(001) Ti$_{5}$NbN$_{4}$ surface (Pmmm, #47) by r2SCAN meta-GGA => surface formation energy 1.8 J m⁻²
(110) ordered In$_{0.5}$Al$_{0.5}$Se surface (I4/mcm, #140) by r2SCAN+rVV10 => ionisation energy 4.9 eV
BiCu$_{2}$SbS$_{4}$ (P2$_{1}$/c, #14) by HSE06 hybrid DFT => computed band-gap energy 1.4 eV
Y2AlIrMo2O12 (P21) by r2SCAN meta-GGA => density 6.33 g/cm^3, formation energy with respect to competing phases 49 meV per atom, E$_{coh}$ per atom 6.19 eV atom⁻¹
Mg6Sb2Te3 (Imm2) by r2SCAN+rVV10 => density 3.66 g/cm^3, formation energy with respect to competing phases 61 meV per atom, E$_{coh}$ per atom 2.91 eV atom⁻¹
TiCuSi (P-62m, #189) by r2SCAN meta-GGA => G-modulus 100 GPa, Young's modulus E 245 GPa
pure-silica chabazite (SiO$_{2}$), (0001) facet by r2SCAN meta-GGA (remark: may be polar) => surface formation energy 1.9 J m⁻² [experiment: SiO2 (phase not stated): mean surface energy = 0.3 J/m²]
HfNb$_{4}$C$_{5}$ (I4/mmm, #139) by DFT (PBEsol) => density 9.02 g/cm^3, formation energy with respect to competing phases 14 meV per atom, Fermi-level density of states 0.34 per eV per atom
FePd (P4/mmm) by r2SCAN meta-GGA => density 9.90 g/cm^3, formation energy with respect to competing phases 31 meV per atom, E$_{coh}$ per atom 4.48 eV atom⁻¹, Fermi-level density of states 0.66 per eV per atom
(11-24) NiAs-type BaO surface (P6$_{3}$/mmc, #194) by r2SCAN meta-GGA => surface formation energy 0.5 J m⁻²
C15b PrMgNi$_{4}$ by r2SCAN meta-GGA (remark: 4f moments left out; the magnetic order is undecided) => maximum on-site magnetic moment 0.23 μB, saturation magnetisation μ_0M_s 0.09 T, magnitude of the spin polarization at the Fermi level 51 %, magnetic energy difference ΔE = E$_{other}$ − E$_{FM}$ (lowest-energy other order) 3 meV per magnetic atom
AuIn$_{17}$Sb$_{6}$S$_{36}$ (Pm, #6) by an optimally tuned hybrid (PBE-based) => tuned fraction of short-range exact exchange 22.0 %, Wannier spread Ω of the orbital used for tuning 2.54 Å²
K$_{2}$Li$_{4}$SrGe$_{8}$Si$_{16}$P$_{24}$ (P4/m, #83) by r2SCAN, with faces that a learned potential relaxed and DFT didn't => 5 nm particle formation energy from slabs optimized with a machine learning potential rather than DFT -0.203 eV atom⁻¹
NaSi$_{3}$BO$_{8}$ (P-1, #2) by r2SCAN+rVV10 => density 2.78 g/cm^3, formation energy with respect to competing phases 6 meV per atom, E$_{coh}$ per atom 6.33 eV atom⁻¹ [experiment: density = 2.776 g/cm³ (reedmergnerite)]
MnCo2Si3 (Cmmm) by r2SCAN meta-GGA => V/N 10 Å3/atom
NiWO$_{4}$ (P-42$_{1}$m, #113) by r2SCAN+U => V/N 11 Å3/atom [experiment: NiWO4 (P2/c): volume = 10.65 Å³/atom (diffraction)]
MgHfAs2 (P-3m1) by r2SCAN meta-GGA => V/N 21 Å3/atom
Ti$_{15}$S$_{28}$ (P-1, #2) by r2SCAN+rVV10 => G-modulus 38 GPa, Young's modulus E 92 GPa
(100) τ-MnAl surface by r2SCAN meta-GGA => surface formation energy 1.9 J m⁻²
(001) GaSn$_{2}$Sb surface (I-42d, #122) by RPBE (remark: on the Sn side of (001), C next to Sn, O to Ga and Sn) => RPBE energy barrier for dissociative chemisorption of CO$_{2}$(g) 1.28 eV, RPBE dissociative adsorption energy of CO$_{2}$ (adjacent fragments) 0.96 eV, E$_{TS}$ for CO$_{2}$ dissociation in RPBE 1.27 eV
Li$_{2}$CuAl (Pmmm, #47) by DFT (PBEsol) => V/N 14 Å3/atom
ThNbC$_{2}$ (R-3m, #166) by r2SCAN meta-GGA => G-modulus 137 GPa, Young's modulus E 336 GPa
TiMoTe$_{4}$ (C2/m, #12) by HSE06 hybrid DFT => computed band-gap energy 0.0 eV
clinopyroxene CaMnSi$_{2}$O$_{6}$ by r2SCAN+U => maximum on-site magnetic moment 4.22 μB, saturation magnetisation μ_0M_s 0.00 T, magnetic energy difference ΔE = E$_{other}$ − E$_{FM}$ (lowest-energy other order) -9 meV per magnetic atom